First-principles data

monoclinic MgCdHgZnSe4 [Pm]; HSE06; mass density: 5.547 g/cm^3; average nearest-neighbor distance: 2.546 angstrom; a: 5.984 angstrom; cell parameter along the b axis: 4.238 angstrom; c: 8.484 angstrom; conventional unit-cell parameter β: 90.01 degrees
elpasolite Cs2AgBiCl6, (001) plane strained biaxially by -2.4%; rev-vdW-DF2; mean atomic volume: 30.9 A^3/atom [lab value: unstrained Cs2AgBiCl6 (Fm-3m): volume = 31.43 Å³/atom (293 K, diffraction)]
tetragonal YSc2InN4 [I4/mmm], +2% [110] uniaxial strain; r²SCAN; average lateral strain: -0.424 %
tetragonal ZrCuGe2 [P4/nmm]; PBEsol; resistivity ρ at 300 K: 22.6 μΩ·cm
rhombohedral In2ScAl2N5 [R3m], constrained to the In2GaAl2N5 lattice; vdW-DF-C09; calculated E_g: 1.34 eV
monoclinic Y4SeS5 [Cm]; r²SCAN; average bond length from Se to its 4 closest atoms: 2.876 angstrom; average bond length from S to its 4 closest atoms: 2.746 angstrom
trigonal Be2CdZnSe4 [P3m1]; PBEsol; lowest optical-branch frequency at the BZ center (negative for an imaginary mode): 33.00 cm⁻¹
RbBaHgAs [F-43m]; LDA (VWN); directional harmonic mean hole mass ⟨1/m_h*⟩⁻¹: 0.446 mₑ